Within r2SCAN meta-GGA, intermetallic Rb2NaBi [P6_3/mmc] is found to have a C13 of 6.03 GPa, a C33 of 20.49 GPa, a C44 of 6.74 GPa, a Poisson's ratio (Voigt–Reuss–Hill average) of 0.237, a longitudinal wave velocity of the polycrystalline aggregate of 2.436 km s⁻¹ and a transverse sound velocity v_t of the polycrystalline aggregate of 1.429 km s⁻¹.

intermetallic ScMn2Ga4 [I4/mmm] was studied in r2SCAN meta-GGA, where its C13 equals 20.90 GPa, its C33 equals 143.5 GPa, its C44 equals 40.73 GPa, its highest spin moment of any atom equals 3.344 μ_B, its Poisson's ratio (Voigt–Reuss–Hill average) equals 0.199 and its longitudinal wave velocity of the polycrystalline aggregate equals 4.747 km s⁻¹.

intermetallic Mn4ZrFe5 [P4/mmm] (at p = 6 GPa) was studied in r2SCAN meta-GGA, where its C13 equals 8.35 GPa, its C33 equals 63.70 GPa, its C44 equals 112.0 GPa, its highest spin moment of any atom equals 3.110 μ_B, its Poisson's ratio (Voigt–Reuss–Hill average) equals -0.156 and its longitudinal wave velocity of the polycrystalline aggregate equals 3.978 km s⁻¹.

Within r2SCAN meta-GGA, the vanadium iron gallium carbide VFeGaC [P-3m1] is found to have a C13 of 145.1 GPa, a C33 of 281.2 GPa, a C44 of 118.0 GPa, a highest spin moment of any atom of 1.595 μ_B, a Poisson's ratio (Voigt–Reuss–Hill average) of 0.272 and a longitudinal wave velocity of the polycrystalline aggregate of 6.806 km s⁻¹.

Within DFT (PBEsol), Fe2CuCo2NiGa2 [P-4m2] is found to have a C13 of 180.9 GPa, a C33 of 237.9 GPa, a C44 of 111.6 GPa, a highest spin moment of any atom of 2.550 μ_B, a Poisson's ratio (Voigt–Reuss–Hill average) of 0.343 and a longitudinal wave velocity of the polycrystalline aggregate of 5.555 km s⁻¹.

Within DFT-LDA, NiAs-type niobium monosulfide [P6_3/mmc] (starting prototype: NiAs) is found to have a C13 of 159.9 GPa, a C33 of 384.8 GPa, a C44 of 197.2 GPa, a Poisson's ratio (Voigt–Reuss–Hill average) of 0.270, a longitudinal wave velocity of the polycrystalline aggregate of 7.200 km s⁻¹ and a transverse sound velocity v_t of the polycrystalline aggregate of 4.040 km s⁻¹.

Within r2SCAN meta-GGA, AlGeTaO6 [P4_2nm] is found to have a C13 of 159.4 GPa, a C33 of 533.2 GPa, a C44 of 144.3 GPa, a Poisson's ratio (Voigt–Reuss–Hill average) of 0.261, a longitudinal wave velocity of the polycrystalline aggregate of 7.892 km s⁻¹ and a transverse sound velocity v_t of the polycrystalline aggregate of 4.491 km s⁻¹.

intermetallic HgFeRh4Al2 [P4/mmm] was studied in HSE06 hybrid DFT, where its C13 equals 155.4 GPa, its C33 equals 291.6 GPa, its C44 equals 104.1 GPa, its highest spin moment of any atom equals 3.719 μ_B, its Poisson's ratio (Voigt–Reuss–Hill average) equals 0.307 and its longitudinal wave velocity of the polycrystalline aggregate equals 5.510 km s⁻¹.

Within DFT (PBEsol), MgB2S4 [I4/m] is found to have a C13 of 9.16 GPa, a C33 of 175.8 GPa, a C44 of 15.81 GPa, a Poisson's ratio (Voigt–Reuss–Hill average) of 0.228, a longitudinal wave velocity of the polycrystalline aggregate of 5.578 km s⁻¹ and a transverse sound velocity v_t of the polycrystalline aggregate of 3.312 km s⁻¹.

Within SOGGA, MnFe2MgN [P4/mmm] is found to have a C13 of 121.5 GPa, a C33 of 426.6 GPa, a C44 of 109.6 GPa, a highest spin moment of any atom of 1.425 μ_B, a magnetocrystalline anisotropy per atom (positive favours an easy axis over an easy plane) of -0.020 meV atom⁻¹ and a K_u of -0.306 MJ/m³.

Within DFT (PBEsol), intermetallic Nb2CoZn [P4/mmm] is found to have a C13 of 147.2 GPa, a C33 of 236.6 GPa, a C44 of 114.0 GPa, a Poisson's ratio (Voigt–Reuss–Hill average) of 0.335, a longitudinal wave velocity of the polycrystalline aggregate of 5.521 km s⁻¹ and a transverse sound velocity v_t of the polycrystalline aggregate of 2.748 km s⁻¹.

Within r2SCAN meta-GGA, intermetallic Rh2AgCu3 [P4/mmm] is found to have a C13 of 160.9 GPa, a C33 of 180.4 GPa, a C44 of 94.05 GPa, a highest spin moment of any atom of 0.732 μ_B, a Poisson's ratio (Voigt–Reuss–Hill average) of 0.365 and a longitudinal wave velocity of the polycrystalline aggregate of 4.791 km s⁻¹.

Within DFT (PBEsol), intermetallic MnCo2Al3 [P4/mmm] is found to have a C13 of 132.1 GPa, a C33 of 221.0 GPa, a C44 of 149.9 GPa, a highest spin moment of any atom of 1.945 μ_B, a magnetocrystalline anisotropy per atom (positive favours an easy axis over an easy plane) of 0.061 meV atom⁻¹ and a K_u of 0.841 MJ/m³.

the hafnium platinum nickel silicide Hf2PtNiSi2 [R3m] was studied in r2SCAN meta-GGA, where its C13 equals 108.5 GPa, its C33 equals 297.1 GPa, its C44 equals 81.08 GPa, its Poisson's ratio (Voigt–Reuss–Hill average) equals 0.291, its longitudinal wave velocity of the polycrystalline aggregate equals 5.111 km s⁻¹ and its transverse sound velocity v_t of the polycrystalline aggregate equals 2.776 km s⁻¹.

Ba2InO3Br [P4/nmm] was studied in r2SCAN meta-GGA, where its C13 equals 33.58 GPa, its C33 equals 58.59 GPa, its C44 equals 30.97 GPa, its Poisson's ratio (Voigt–Reuss–Hill average) equals 0.258, its longitudinal wave velocity of the polycrystalline aggregate equals 4.077 km s⁻¹ and its transverse sound velocity v_t of the polycrystalline aggregate equals 2.328 km s⁻¹.

Within DFT (PBEsol), the magnesium thallium aluminum telluride MgTlAlTe4 [I-4] is found to have a C13 of 20.57 GPa, a C33 of 40.49 GPa, a C44 of 19.08 GPa, a Poisson's ratio (Voigt–Reuss–Hill average) of 0.276, a longitudinal wave velocity of the polycrystalline aggregate of 2.894 km s⁻¹ and a transverse sound velocity v_t of the polycrystalline aggregate of 1.610 km s⁻¹.

Y6Co4AgAu [I4/mmm] was studied in DFT (PBEsol), where its C13 equals 67.24 GPa, its C33 equals 146.7 GPa, its C44 equals 34.42 GPa, its highest spin moment of any atom equals 0.617 μ_B, its Poisson's ratio (Voigt–Reuss–Hill average) equals 0.319 and its longitudinal wave velocity of the polycrystalline aggregate equals 4.292 km s⁻¹.

Within DFT (PBEsol), Cd4SSe2Te [I-42m] is found to have a C13 of 45.66 GPa, a C33 of 63.03 GPa, a C44 of 22.67 GPa, a Poisson's ratio (Voigt–Reuss–Hill average) of 0.364, a longitudinal wave velocity of the polycrystalline aggregate of 3.603 km s⁻¹ and a transverse sound velocity v_t of the polycrystalline aggregate of 1.668 km s⁻¹.

Within DFT-LDA, In2SeS [P-3m1] is found to have a C13 of 15.22 GPa, a C33 of 39.69 GPa, a C44 of 9.51 GPa and a Poisson's ratio (Voigt–Reuss–Hill average) of 0.282.

Within HSE06 hybrid DFT, IrNi [I41/amd] is found to have a C13 of 224.4 GPa, a C33 of 498.9 GPa, a C44 of 171.2 GPa, a Poisson's ratio (Voigt–Reuss–Hill average) of 0.301, a longitudinal wave velocity of the polycrystalline aggregate of 5.420 km s⁻¹ and a transverse sound velocity v_t of the polycrystalline aggregate of 2.891 km s⁻¹.

intermetallic V2NbCo3 [P4/mmm] was studied in DFT (PBEsol), where its C13 equals 210.3 GPa, its C33 equals 310.4 GPa, its C44 equals 101.1 GPa, its highest spin moment of any atom equals 1.185 μ_B, its Poisson's ratio (Voigt–Reuss–Hill average) equals 0.357 and its longitudinal wave velocity of the polycrystalline aggregate equals 6.172 km s⁻¹.

Within r2SCAN meta-GGA, MnPtGe [P63/mmc] is found to have a C13 of 89.61 GPa, a C33 of 128.4 GPa, a C44 of 27.79 GPa, a highest spin moment of any atom of 4.198 μ_B, an orbital magnetic moment μ_L of the most magnetic species of 0.007 μ_B and a Poisson's ratio (Voigt–Reuss–Hill average) of 0.382.

Mg4STe3 [P3m1] was studied in r2SCAN meta-GGA, where its C13 equals 28.73 GPa, its C33 equals 67.67 GPa, its C44 equals 12.31 GPa, its Poisson's ratio (Voigt–Reuss–Hill average) equals 0.344, its longitudinal wave velocity of the polycrystalline aggregate equals 4.168 km s⁻¹ and its transverse sound velocity v_t of the polycrystalline aggregate equals 2.033 km s⁻¹.

zinc telluride [R-3m] was studied in rev-vdW-DF2, where its C13 equals 8.33 GPa, its C33 equals 26.82 GPa, its C44 equals 8.01 GPa and its Poisson's ratio (Voigt–Reuss–Hill average) equals 0.250. When ZnTe (F-43m) is measured, the Poisson's ratio is 0.3 (isotropic average of measured elastic constants).